Formula & Space group & Case & Functional & Volume [Å³ per atom] & experimental value \\
\hline
MgTe (magnesium telluride) & #225 & uniaxial [001] strain of -0.5% & HSE & 25.9 & unstrained MgTe (P63mc): volume = 32.42 Å³/atom (diffraction) \\